Calculated properties

At the rev-vdW-DF2 level, rhombohedral In<sub>2</sub>S<sub>2</sub>Se (space group #166) shows an elastic constant C33 of 37.06 GPa, an elastic constant C44 of 15.86 GPa and a Poisson's ratio (Hill average) of 0.252.
At the GGA-PBEsol level, trigonal CaZrSO<sub>6</sub> (space group #149) shows an elastic constant C33 of 124.0 GPa, an elastic constant C44 of 39.58 GPa, a Poisson's ratio (Hill average) of 0.305, a longitudinal speed of sound in a polycrystal of 6.793 km/s, a transverse speed of sound in a polycrystal of 3.596 km/s and an elastic Debye temperature of 522.9 K.
At the GGA-PBEsol level, Ta3Fe2Au (space group P4/mmm) shows an elastic constant C33 of 328.0 GPa, an elastic constant C44 of 90.63 GPa, a Poisson's ratio (Hill average) of 0.347, a longitudinal speed of sound in a polycrystal of 4.646 km/s, a transverse speed of sound in a polycrystal of 2.251 km/s and an elastic Debye temperature of 306.4 K.
At the GGA-PBEsol level, tetragonal Pt<sub>5</sub>CuSi (space group #123) shows an elastic constant C33 of 309.6 GPa, an elastic constant C44 of 88.23 GPa, a Poisson's ratio (Hill average) of 0.349, a longitudinal speed of sound in a polycrystal of 4.507 km/s, a transverse speed of sound in a polycrystal of 2.170 km/s and an elastic Debye temperature of 296.1 K.
At the r2SCAN+D3(BJ) level, WMo2SnSe8 (space group P3m1) shows an elastic constant C33 of 45.64 GPa, an elastic constant C44 of 10.16 GPa and a Poisson's ratio (Hill average) of 0.258.
At the GGA-PBEsol level, tetragonal ordered Hf<sub>0.8</sub>Zr<sub>0.2</sub>Fe (space group #123) shows an elastic constant C33 of 344.3 GPa, an elastic constant C44 of 63.36 GPa, a Poisson's ratio (Hill average) of 0.306, a longitudinal speed of sound in a polycrystal of 4.949 km/s, a transverse speed of sound in a polycrystal of 2.616 km/s and an elastic Debye temperature of 353.5 K.
At the optPBE-vdW level, tetragonal Ir<sub>5</sub>Ag (space group #123) (keeping the Ir<sub>5</sub>Cu lattice) shows an elastic constant C33 of 499.8 GPa, an elastic constant C44 of 202.6 GPa, a Poisson's ratio (Hill average) of 0.289, a longitudinal speed of sound in a polycrystal of 5.326 km/s, a transverse speed of sound in a polycrystal of 2.900 km/s and an elastic Debye temperature of 396.1 K.
According to HSE, tetragonal MgY<sub>3</sub>Al<sub>2</sub> (space group #123) has an elastic constant C33 of 83.50 GPa, an elastic constant C44 of 67.13 GPa, a Poisson's ratio (Hill average) of 0.217, a longitudinal speed of sound in a polycrystal of 5.374 km/s, a transverse speed of sound in a polycrystal of 3.230 km/s and an elastic Debye temperature of 366.0 K.
According to HSE, tetragonal Mg<sub>4</sub>Au<sub>3</sub>Sb (space group #139) has an elastic constant C33 of 101.2 GPa, an elastic constant C44 of 30.82 GPa, a Poisson's ratio (Hill average) of 0.327, a longitudinal speed of sound in a polycrystal of 3.519 km/s, a transverse speed of sound in a polycrystal of 1.786 km/s and an elastic Debye temperature of 222.5 K.
According to HSE, hexagonal RbTlSc<sub>2</sub>Te<sub>4</sub> (space group #187) has an elastic constant C33 of 61.44 GPa, an elastic constant C44 of 19.94 GPa, a Poisson's ratio (Hill average) of 0.255, a longitudinal speed of sound in a polycrystal of 3.252 km/s, a transverse speed of sound in a polycrystal of 1.865 km/s and an elastic Debye temperature of 192.4 K.
According to r²SCAN, rhombohedral Nb<sub>3</sub>Mo<sub>3</sub>SnGe (space group #146) has an elastic constant C33 of 331.5 GPa, an elastic constant C44 of 118.7 GPa, a Poisson's ratio (Hill average) of 0.282, a longitudinal speed of sound in a polycrystal of 6.116 km/s, a transverse speed of sound in a polycrystal of 3.372 km/s and an elastic Debye temperature of 437.5 K.
At the r²SCAN level, tetragonal Ca<sub>2</sub>MgAuN (space group #123) (keeping the Ca<sub>2</sub>MgZnN lattice) shows an elastic constant C33 of 126.3 GPa, an elastic constant C44 of 30.64 GPa, a Poisson's ratio (Hill average) of 0.263, a longitudinal speed of sound in a polycrystal of 4.497 km/s, a transverse speed of sound in a polycrystal of 2.549 km/s and an elastic Debye temperature of 308.8 K.
At the HSE level, tetragonal Ca<sub>2</sub>LiGa<sub>3</sub>Al<sub>4</sub> (space group #115) shows an elastic constant C33 of 134.8 GPa, an elastic constant C44 of 42.86 GPa, a Poisson's ratio (Hill average) of 0.206, a longitudinal speed of sound in a polycrystal of 5.786 km/s, a transverse speed of sound in a polycrystal of 3.523 km/s and an elastic Debye temperature of 425.8 K.
At the N12 level, tetragonal YScSb (space group #139) shows an elastic constant C33 of 164.3 GPa, an elastic constant C44 of 47.86 GPa, a Poisson's ratio (Hill average) of 0.238, a longitudinal speed of sound in a polycrystal of 4.916 km/s, a transverse speed of sound in a polycrystal of 2.882 km/s and an elastic Debye temperature of 328.0 K.
According to GGA-PBEsol, tetragonal NbRu<sub>5</sub>Al<sub>4</sub> (space group #123) has an elastic constant C33 of 367.4 GPa, an elastic constant C44 of 114.5 GPa, a Poisson's ratio (Hill average) of 0.284, a longitudinal speed of sound in a polycrystal of 6.613 km/s, a transverse speed of sound in a polycrystal of 3.633 km/s and an elastic Debye temperature of 503.7 K.
According to r²SCAN, hexagonal Ti<sub>2</sub>Sn (space group #194) has an elastic constant C33 of 263.9 GPa, an elastic constant C44 of 56.98 GPa, a Poisson's ratio (Hill average) of 0.269, a longitudinal speed of sound in a polycrystal of 5.699 km/s, a transverse speed of sound in a polycrystal of 3.203 km/s and an elastic Debye temperature of 403.8 K.
At the r²SCAN level, tetragonal Cs<sub>5</sub>AgO<sub>2</sub>Te (space group #123) shows an elastic constant C33 of 37.35 GPa, an elastic constant C44 of 5.55 GPa, a Poisson's ratio (Hill average) of 0.324, a longitudinal speed of sound in a polycrystal of 2.610 km/s, a transverse speed of sound in a polycrystal of 1.331 km/s and an elastic Debye temperature of 130.4 K.
At the BEEF-vdW level, trigonal RhSeBr (space group #156) (keeping the RhTeBr lattice) shows an elastic constant C33 of 6.67 GPa, an elastic constant C44 of 3.11 GPa and a Poisson's ratio (Hill average) of 0.177.
According to r²SCAN, hexagonal SrCuGe (space group #194) has an elastic constant C33 of 88.82 GPa, an elastic constant C44 of 31.17 GPa, a Poisson's ratio (Hill average) of 0.288, a longitudinal speed of sound in a polycrystal of 4.290 km/s, a transverse speed of sound in a polycrystal of 2.342 km/s and an elastic Debye temperature of 271.9 K.
At the GGA-PBEsol level, Ti2PdSb3 (space group P-4m2) shows an elastic constant C33 of 168.7 GPa, an elastic constant C44 of 27.83 GPa, a Poisson's ratio (Hill average) of 0.355, a longitudinal speed of sound in a polycrystal of 4.509 km/s, a transverse speed of sound in a polycrystal of 2.137 km/s and an elastic Debye temperature of 265.0 K.
At the HSE level, tetragonal Ta<sub>4</sub>Pd (space group #87) shows an elastic constant C33 of 281.4 GPa, an elastic constant C44 of 74.35 GPa, a Poisson's ratio (Hill average) of 0.358, a longitudinal speed of sound in a polycrystal of 4.320 km/s, a transverse speed of sound in a polycrystal of 2.029 km/s and an elastic Debye temperature of 262.1 K.
At the r²SCAN level, tetragonal CoB (space group #141) shows an elastic constant C33 of 588.8 GPa, an elastic constant C44 of 175.8 GPa, a Poisson's ratio (Hill average) of 0.288, a longitudinal speed of sound in a polycrystal of 8.319 km/s, a transverse speed of sound in a polycrystal of 4.539 km/s and an elastic Debye temperature of 765.2 K. Measurements on CoB (Pnma) find a Debye temperature of 696 K (calorimetric, low-temperature specific heat).
According to r²SCAN, W5Si3-type V<sub>5</sub>Si<sub>3</sub> has an elastic constant C33 of 377.1 GPa, an elastic constant C44 of 109.7 GPa, a Poisson's ratio (Hill average) of 0.242, a longitudinal speed of sound in a polycrystal of 8.334 km/s, a transverse speed of sound in a polycrystal of 4.863 km/s and an elastic Debye temperature of 686.0 K. Experiment gives it a Poisson's ratio of 0.271, a longitudinal speed of sound of 7.82 km/s (by ultrasonic measurement) and a transverse speed of sound of 4.38 km/s (ultrasonic). Experiment gives V5Si3 (I4/mcm) a Debye temperature of 345 K (film, from parallel-resistor fit to resistivity curve, Bloch-Grüneisen resistivity fit).
At the GGA-PBEsol level, Au5NiSb (space group P4/mmm) shows an elastic constant C33 of 159.2 GPa, an elastic constant C44 of 34.31 GPa, a Poisson's ratio (Hill average) of 0.403 and a longitudinal speed of sound in a polycrystal of 3.323 km/s.
According to GGA-PBEsol, CsRbMg2Bi2 (space group P4mm) has an elastic constant C33 of 22.90 GPa, an elastic constant C44 of 7.75 GPa, a Poisson's ratio (Hill average) of 0.236, a longitudinal speed of sound in a polycrystal of 2.521 km/s, a transverse speed of sound in a polycrystal of 1.481 km/s and an elastic Debye temperature of 147.4 K.
At the rVV10 level, trigonal TiMoTaSe<sub>6</sub> (space group #156) shows an elastic constant C33 of 50.89 GPa, an elastic constant C44 of 15.58 GPa and a Poisson's ratio (Hill average) of 0.244.
At the GGA-PBEsol level, tetragonal Nb<sub>3</sub>Ru<sub>4</sub>Cu (space group #139) shows an elastic constant C33 of 372.7 GPa, an elastic constant C44 of 105.3 GPa, a Poisson's ratio (Hill average) of 0.325, a longitudinal speed of sound in a polycrystal of 6.059 km/s, a transverse speed of sound in a polycrystal of 3.088 km/s and an elastic Debye temperature of 420.1 K.
At the GGA-PBEsol level, Ba2AlO4 (space group I4/mmm) shows an elastic constant C33 of 158.5 GPa, an elastic constant C44 of 39.01 GPa, a Poisson's ratio (Hill average) of 0.308, a longitudinal speed of sound in a polycrystal of 5.101 km/s, a transverse speed of sound in a polycrystal of 2.685 km/s and an elastic Debye temperature of 368.4 K.
At the GGA-PBEsol level, tetragonal Ba<sub>5</sub>Ga (space group #123) shows an elastic constant C33 of 14.80 GPa, an elastic constant C44 of 8.95 GPa, a Poisson's ratio (Hill average) of 0.228, a longitudinal speed of sound in a polycrystal of 2.201 km/s, a transverse speed of sound in a polycrystal of 1.307 km/s and an elastic Debye temperature of 118.1 K.
At the GGA-PBEsol level, trigonal Ta<sub>3</sub>W<sub>2</sub>CN<sub>4</sub> (space group #156) shows an elastic constant C33 of 821.4 GPa, an elastic constant C44 of 218.2 GPa, a Poisson's ratio (Hill average) of 0.238, a longitudinal speed of sound in a polycrystal of 6.683 km/s, a transverse speed of sound in a polycrystal of 3.916 km/s and an elastic Debye temperature of 591.0 K.
According to r²SCAN, NaNbS2 (space group P-6m2) has an elastic constant C33 of 158.0 GPa, an elastic constant C44 of 32.24 GPa, a Poisson's ratio (Hill average) of 0.257, a longitudinal speed of sound in a polycrystal of 5.944 km/s, a transverse speed of sound in a polycrystal of 3.400 km/s and an elastic Debye temperature of 429.1 K.
At the r²SCAN level, tetragonal Cd<sub>2</sub>ScPd<sub>3</sub> (space group #123) (keeping the Mg<sub>2</sub>ScPd<sub>3</sub> lattice) shows an elastic constant C33 of 152.3 GPa, an elastic constant C44 of 69.21 GPa, a Poisson's ratio (Hill average) of 0.421, a longitudinal speed of sound in a polycrystal of 4.353 km/s, a transverse speed of sound in a polycrystal of 1.609 km/s and an elastic Debye temperature of 213.6 K.